Calculated properties

SCAN predicts that B2 CsCl (remark: doubtful: it includes the strain energy of another functional's geometry) has an enthalpy of formation of -2.25 eV/atom. Measurements on it find a formation enthalpy of -443.1 kJ/mol (298.15 K, evaluated thermochemical data). r2SCAN predicts that orthorhombic Cr2 Si6 W1 [C222, #21] (remark: doubtful: it includes the strain energy of another functional's geometry) has an enthalpy of formation of -0.22 eV/atom. vdW-DF-cx predicts that trigonal As1 Ga3 P2 [P3m1, #156] (remark: doubtful: it includes the strain energy of another functional's geometry) has an enthalpy of formation of -0.36 eV/atom. PBE predicts that monoclinic Bi1 Sb3 Se3 Te3 [Cm, #8] has an enthalpy of formation of -0.21 eV/atom.